{"compound": "niobium (Nb)", "system": "-1% uniaxial strain along [001]", "method": "ADP (force field)", "V/N [Å^3/atom]": 17.7, "experiment": "unstrained Nb (Im-3m): volume = 18.56 Å³/atom (diffraction)"}
{"compound": "Sc6NiZn5", "space_group": "Immm", "method": "PET-OMat-S (machine-learned potential)", "V/N [Å^3/atom]": 18.3}
{"compound": "VAu", "space_group": "P4/mmm", "method": "PET-OMat-S (machine-learned potential)", "V/N [Å^3/atom]": 15.7}
{"compound": "Hf2MoGe2", "space_group": "P4/mbm", "method": "DFT-LDA", "V/N [Å^3/atom]": 16.7}
{"compound": "LaTlSeTe", "space_group": "P-6m2", "system": "-1.6% biaxial strain in the (0001) plane", "method": "mBEEF", "V/N [Å^3/atom]": 35.1}
{"compound": "Y2ScInSb4", "space_group": "I-4m2", "method": "PET-MAD-S 1.6 (machine-learned potential)", "V/N [Å^3/atom]": 28.8}
{"compound": "Mn2Co3Pt2Ni", "space_group": "I-4m2", "method": "DFT (r2SCAN)", "remark": "doubtful", "V/N [Å^3/atom]": 12.9}
{"compound": "SmAu2Ge2", "space_group": "I4/mmm", "method": "DFT (PBEsol)", "V/N [Å^3/atom]": 20.1}